Computed values

BaZn2O3 (Immm) by HSE06, on the structure from r2SCAN → optical dielectric constant ε∞ calculated with HSE06 4.08
ScTi4N5 (C2/m), spin-orbit: if heavy by isotropic Eliashberg theory in r2SCAN → isotropic Migdal–Eliashberg critical temperature 5.9 K
NaInCl₃ (P2₁) by r2SCAN → ΔEf -1.58 eV/atom
SrGa2O(BO3)2 (R-3c) by r2SCAN → atomic volume 14.7 Å^3/atom; vs expt.: SrGa2O(BO3)2 (Cmcm): volume 11.67 Å³/atom (diffraction)
Hf₃Si₂ (P4/mbm), (100) slab by r2SCAN → electron work function 3.75 eV
SrMg(CO3)2 (R-3), (01-12) surface by r2SCAN → surface energy per unit area 0.69 J m-2
Zn2TeS (Cm) by r2SCAN+rVV10 → B0 64 GPa
K₂CdSnO₄ (C2) by r2SCAN → hydrostatic charge constant (dh) 60.2 pC/N, algebraically smallest principal piezoelectric strain constant under a polar-axis field -88.1 pC/N, highest piezoelectric charge constant in shear 209.2 pC/N, largest squared coupling factor of the thickness-shear mode 43.7 %
CaAsP₂ (P-1), (01-1) slab by r2SCAN → surface energy per unit area 0.71 J m-2
η2-CuAl by phonons alone in r2SCAN, at 300 K → electronic mean free path ℓ at T = 300 K calculated with r²SCAN 26.8 nm
YCu3Te3 (R-3) by HSE06 → calculated direct band gap 1.79 eV, calculated band-gap energy (incl. SOC) 1.05 eV; vs expt.: YCu3Te3 (trigonal, P-3): band gap 0.72 eV (thermal gap from conductivity)
CuGa₂AsSe₂ (I-4m2) by Boltzmann equation in r2SCAN+rVV10 → κL,max/κL,min at 300 K (r2SCAN, BTE) 1.45, lattice contribution to the thermal conductivity along the least conducting axis at 300 K, calculated by solving the BTE with the r²SCAN functional 8.12 W/(m K), mean phonon Γ/ω (r2SCAN+vdW, 300 K) 1.5 %, direction-averaged lattice contribution to the thermal conductivity at 300 K from Boltzmann transport theory at the r2SCAN level 10.55 W/(m K)
Han purple (BaCuSi₂O₆) (I4/mmm) by r2SCAN → B0 86 GPa
PdAsSe (P2₁3) by PBEsol → atomic volume 18.7 Å^3/atom; vs expt.: volume 18.87 Å³/atom (diffraction)
La2SI2 (R-3m) by r2SCAN → spectral width of the transparent region above the lowest plasmon frequency 0.00 eV, width of the energy window where the principal components of Re ε differ in sign 0.88 eV, chroma √(a*² + b*²) 18, lightness in CIE L*a*b* colour space 54, a* (redness/greenness) 3, CIE 1976 colour parameter b* 17
inverse trirutile Cr₂WO₆, temperature: 300 by HSE06 → four-phonon scattering fraction for heat-carrying phonons at 300 K (BTE, HSE06) 2.9 %, phonon MFP at 50% of cumulative κL at 300 K from the HSE06 Boltzmann transport equation 165.1 nm
BiGa₂S₄ (P4/nnc) by AMSET without the carriers' screening of phonons (r2SCAN's bands fitted to HSE06's, with spin-orbit coupling) → μn at 900 K from AMSET 0.0 cm²/(V s), AMSET power factor at 900 K and optimal electron doping 0.9 μW/(cm K²), Seebeck coefficient calculated with AMSET at 900 K and an electron concentration of 10¹⁹ cm⁻³ -521 μV K⁻¹, maximum figure of merit zT under electron doping at 900 K using an assumed lattice thermal conductivity 0.08, second-best-axis μn at 900 K computed with AMSET 0.0 cm²/(V s), polar optical phonon scattering rate of electrons in the pure crystal at 900 K 729.5 per ps
Mg4Te3Se (Pmn21) by r2SCAN+rVV10 → ΔEf -1.13 eV/atom
La₂Fe₂S₅ (Cmc2₁) by r2SCAN → magnetization M 0.00 μB/atom
Na₂MnSiO₄ (sodium manganese orthosilicate) (Pc) by r2SCAN → highest longitudinal piezoelectric charge constant 13.2 pC/N, maximum longitudinal piezoelectric constant e33 0.82 C m⁻², largest thin-film transverse piezoelectric coefficient e31,f 0.88 C m⁻², hydrostatic charge constant (dh) 1.3 pC/N, highest piezoelectric charge constant in shear 19.2 pC/N
Ba₂Cu₃Sn₅ (Ibam), (130) slab by r2SCAN → electron work function 3.38 eV
La₃Mg₄Si₄ (Immm) by r2SCAN (remark: the magnetic order is undecided) → magnetization M 0.03 μB/atom
KBePO₄ (potassium beryllium phosphate) (Pna2₁) by r2SCAN → magnetization M 0.00 μB/atom
CaLaGe₂ (Amm2) by r2SCAN, for the best-conducting or the mean polarisation (remark: above a zero of ε1 at 0.84 eV that is too damped to count) → energy of the lowest-lying plasmon mode for the most conducting or the mean polarization 12.92 eV
Ti₇Sn₃H₂ (Cmmm) by r2SCAN → ΔEf -0.43 eV/atom
V₈Ru (R-3) by r2SCAN → ΔEf -0.18 eV/atom
Sc₂Os₅B₄ (Pbam) by r2SCAN → magnetization M 0.00 μB/atom
Co2Te3O8 (C2/c) by r2SCAN+U → MFP above which phonons contribute half of κL at 300 K from the Boltzmann transport equation with r²SCAN+U 24.5 nm, four-phonon contribution to the total scattering rate of heat-carrying phonons at 300 K (BTE, r2SCAN+U) 9.2 %
LaTa₂SbO₉ (Cmcm) by r2SCAN+D4 → B0 142 GPa
Er2SnC (P63/mmc) by r2SCAN (remark: 4f moments left out) → magnetization M 0.00 μB/atom
monoclinic dirubidium molybdate by r2SCAN+rVV10 → magnetization M 0.00 μB/atom
CoAl2 (Fd-3m), (311) surface, no spin by r2SCAN → surface energy per unit area 1.99 J m-2